Simulation summary

We ran r2SCAN meta-GGA on CuAu-ordered CuInS2 and found that its electron effective mass is 0.08 m_e. When CuInS2 (I-42d) is measured, the electron mass is 0.16 m_e.

We ran HSE03 on monoclinic BaKAuF6 in C2, #5 and found that its theoretical energy band gap is 3.34 eV.